vanadium chromium carbide V₂CrC₂ (No. 139)
functional: r²SCAN
mean atomic volume: 10.3 A^3/atom

YScHfSe5 (C2/m)
functional: r2SCAN+rVV10
mean atomic volume: 25.7 A^3/atom

thulium telluride TmTe (No. 225)
functional: r²SCAN
mean atomic volume: 27.8 A^3/atom
experiment: volume = 31.82 Å³/atom (diffraction)

chromium tantalum nitride CrTa₁₇N₉ (No. 8)
functional: r²SCAN
mean atomic volume: 13.2 A^3/atom

Ti-Mo compound Ti₄Mo (No. 87)
functional: PBEsol
mean atomic volume: 16.2 A^3/atom

GeS₃Se (No. 5)
functional: r2SCAN+rVV10
mean atomic volume: 25.2 A^3/atom

YAu3O6 (R-3m)
functional: r²SCAN
mean atomic volume: 16.8 A^3/atom

magnesium tantalum oxide MgTaO₃ (No. 60), spin-unpolarized
functional: r²SCAN
mean atomic volume: 11.0 A^3/atom